DFT results

Calculations on orthorhombic CaSiN₂ with revTPSS yield a ΔE_f of -1.30 eV atom⁻¹. With revPBE+D3, we obtain for Re2P (Pnma) an a of 5.518 angstrom, a unit-cell edge length b of 2.908 angstrom and a cell parameter along the c axis of 9.955 angstrom. In the lab, Re2P (Pnma) shows a = 5.54, b = 2.939, c = 10.04 Å (diffraction, on the paper's own axes). With vdW-DF3-opt2, we obtain for Ni1 Si3 Y1 (Cmmm, #65) a V/N of 16.2 Å3/atom. Measurements on Ni1 Si3 Y1 (Amm2) find a volume of 16.59 Å³/atom (diffraction). With vdW-DF-cx, we obtain for AlB2-type MnB₂ a longitudinal sound velocity of 9.19 km/s, a transverse sound velocity of 5.54 km/s and a Debye temperature T_D of 920 K. Measurements on it find a Debye temperature of 630 K (calorimetric, low temperature, acoustic modes only convention, low-temperature heat capacity). Calculations on Ge3 O11 Pb5 (P3, #143) with r²SCAN0 yield a V/N of 17.1 Å3/atom. In the lab, Ge3 O11 Pb5 (P3) shows a volume of 16.95 Å³/atom (298 K, diffraction). Calculations on cubic Laves phase ZrFe₂ with r²SCAN+rVV10 yield a single-crystal elastic constant C33 of 237 GPa, a single-crystal elastic constant C44 of 97.5 GPa and a single-crystal elastic constant C66 of 97.5 GPa. Calculations on F5 Nb1 (C2/m, #12) with HSEsol (remark: it relaxed far from the starting structure) yield an a of 10.151 angstrom, a unit-cell edge length b of 14.918 angstrom, a cell parameter along the c axis of 5.527 angstrom and an angle between the a and c axes of 94.03 degrees. When it is measured, a = 9.486, b = 14.297, c = 4.989 Å (single crystal, 100 K, single-crystal XRD, on the paper's own axes). With rVV10, we obtain for 3R-CuCrO₂ a shear modulus of a randomly oriented polycrystal of 52.4 GPa, an E_iso of 141 GPa, an effective isotropic Poisson ratio of 0.346, a single-crystal elastic constant C11 of 198 GPa, a single-crystal elastic constant C12 of 74.4 GPa and a single-crystal elastic constant C13 of 135 GPa. In experiments on CuCrO2 (R-3m), the C11 is 242 GPa (experimental value quoted from Aktas et al.). Calculations on NaAsSe2 (Pbca) with r²SCANh yield a calculated E_gap of 1.82 eV. Experiment gives NaAsSe2 (Pc) a band gap of 1.75 eV (powder, optical absorption edge). With r²SCAN, we obtain for Eu2 Ge2 O1 S6 Zn1 (P4̄2₁m, #113) a calculated E_gap of 0.15 eV. As measured, Eu2 Ge2 O1 S6 Zn1 (P-421m) has a band gap of 2.35 eV (powder, diffuse reflectance). Calculations on Fe3Al2Si4 (Cmcm) with revPBE+D3 yield a net magnetic moment μ of 0.00 Bohr magnetons per atom. Calculations on Dy1 O4 V1 (I4₁/amd, #141) (r2SCAN-optimized structure) with PBEsol-1/2 (remark: 4f levels left out) yield a calculated E_gap of 4.21 eV. As measured, it has an optical gap of 3.72 eV (roughly, at an unstated temperature, by diffuse reflectance, on a polycrystal). Calculations on B4 Mn3 (Immm, #71) with vdW-DF3-opt2 yield a spin magnetic moment of Mn of 1.59 Bohr magnetons. As measured, B4 Mn3 (Immm) has an ordered moment of 0.44 μB (powder, for Mn, Mn at 4(g) site, neutron diffraction). Calculations on zinc blende CdTe with r²SCAN0 yield an ω_max(Γ) with LO-TO splitting of 168 1/cm and a zone-center LO phonon frequency of 168 1/cm. When it is measured, the zone-centre LO phonon is 168 cm⁻¹ (zincblende, 300 K, FIR reflectivity and Raman). With vdW-DF2, we obtain for L12 ZrRh₃ a V/N of 16.8 Å3/atom. When it is measured, the volume is 14.68 Å³/atom (diffraction). With OFR2, we obtain for Br1 Cu1 Se3 (Pmna, #53) a single-crystal elastic constant C33 of 57.7 GPa, a single-crystal elastic constant C44 of 14.2 GPa and a single-crystal elastic constant C66 of 7.8 GPa. Calculations on zircon-type NdVO₄ with PBEsol (remark: the highest of several in any direction) yield a zone-center LO phonon frequency of 940 1/cm. Calculations on rock salt HfC with rVV10 yield a shear modulus of a randomly oriented polycrystal of 177 GPa, an E_iso of 424 GPa, an effective isotropic Poisson ratio of 0.199, a single-crystal elastic constant C11 of 495 GPa, a single-crystal elastic constant C12 of 104 GPa and a single-crystal elastic constant C13 of 104 GPa. In the lab, it shows a shear modulus of 193 GPa (B1 NaCl), a Young's modulus of 421 GPa (298 K), a Poisson's ratio of 0.17 (298 K), a C11 of 500 GPa and a C12 of 114 GPa (B1 NaCl, 298 K). With LDA, we obtain for cubic perovskite CsPbCl₃ a V/N of 33.7 Å3/atom. In the lab, it shows a volume of 35.22 Å³/atom (diffraction). Calculations on wurtzite ZnS with HSEsol yield a bulk modulus of 81 GPa. As measured, it has a bulk modulus of 76 GPa (single crystal). With LAK, we obtain for Ag3 O4 P1 (P4̄3n, #218) (r2SCAN-optimized structure) a calculated E_gap of 0.82 eV. With BLYP, we obtain for Ag1 I1 (F4̄3m, #216) an ε_inf of 4.90. As measured, it has an electronic permittivity of 4.9 (zincblende). Calculations on B3 Ca4 Gd1 O10 (Cm, #8) with r²SCAN0 yield a ΔE_f of -3.25 eV atom⁻¹. Calculations on As1 K1 Se2 (Cc, #9) with HSE06+D3 yield a V/N of 28.5 Å3/atom. In experiments on As1 K1 Se2 (P1), the volume is 30.79 Å³/atom (diffraction). With B3LYP, we obtain for half-Heusler TiNiSn a shear modulus of a randomly oriented polycrystal of 68.0 GPa, an E_iso of 173 GPa, an effective isotropic Poisson ratio of 0.273, a single-crystal elastic constant C11 of 219 GPa, a single-crystal elastic constant C12 of 81.4 GPa and a single-crystal elastic constant C13 of 81.4 GPa. When it is measured, the shear modulus is 67.5 GPa (half-Heusler, isotropic polycrystal, printed as c44, RUS), the Young's modulus is 171.6 GPa (half-Heusler, polycrystal, hot-pressed, RUS) and the Poisson's ratio is 0.271 (half-Heusler, polycrystal, RUS). Calculations on Ru2Ge3 (P-4c2) with BLYP yield an a of 5.880 angstrom and a cell parameter along the c axis of 9.610 angstrom. In the lab, it shows a = 5.709 Å (tetragonal Ru2Si3 type, x-ray diffraction). With PBE+D3, we obtain for NiAs-type NiS (remark: D3 may have made this false) a V/N of 12.9 Å3/atom. In the lab, it shows a volume of 13.71 Å³/atom (300 K, diffraction). Calculations on LiOH (P4/nmm) with PET-OMATPES (a learned potential that was trained on r²SCAN), at its own relaxed structure and not DFT's yield a V/N of 8.5 Å3/atom. As measured, it has a volume of 9.08 Å³/atom (diffraction). Calculations on Co1 S2 (Pa3̄, #205) with AM05 yield an a of 5.377 angstrom. In experiments on it, a = 5.534 Å (pyrite). With r²SCAN, we obtain for B1 Sb1 (F4̄3m, #216) a calculated minimum vertical gap between the valence and conduction bands of 2.89 eV. Calculations on monoclinic MoO2 (P21/c) with PBEsol yield a V/N of 10.8 Å3/atom. Experimentally, it has a volume of 10.83 Å³/atom (diffraction). Calculations on orthorhombic ZnGeN₂ with rev-vdW-DF2 yield an a of 5.478 angstrom, a unit-cell edge length b of 6.453 angstrom and a cell parameter along the c axis of 5.223 angstrom. When ZnGeN2 (Pna21) is measured, a = 6.44, b = 5.467, c = 5.191 Å (ordered orthorhombic, wurtzite-derived, Pna21 setting, x-ray diffraction, on the paper's own axes).